Simulation summary

[DFT (PBEsol)] La3Bi2Se [P-3m1]: lowest optical phonon at the zone centre (negative if imaginary) = 63.61 cm⁻¹
[DFT (PBEsol)] P-Ti₃AlC, Nb_Al center, 14.3% Nb: density of states within about 0.4 eV of the Fermi level = 0.654 states/eV per atom
[DFT-LDA] YSiO [R-3m], neutral N interstitial, 24-atom cell: theoretical gap between filled and empty levels = 0.000 eV
[HSE06 hybrid DFT] SrMnPdAs₂ [I4̄m2]: theoretical band gap = 0.00 eV
[DFT-LDA] KNaS [Pnma], Se_S center, 1 in 8 (remark: doubtful: it includes the strain energy of another functional's geometry): substitution energy = 0.23 eV
[DFT-LDA] Mg2RhGa [P63/mmc]: density of states within about 0.4 eV of the Fermi level = 0.517 states/eV per atom
[LAK] MoPt2-type WPt₂, Ca_Pt center, 25% Ca: density of states within about 0.4 eV of the Fermi level = 0.718 states/eV per atom
[r2SCAN meta-GGA] ordered Ga₀.₇₅Al₀.₂₅N (112̄0) [R3m], 4.7 Å film: theoretical smallest direct gap = 1.666 eV [experiment: Ga0.75Al0.25N (alloy, P63mc): band gap 3.95 eV (film, 106 nm, 300 K, spectroscopic ellipsometry)]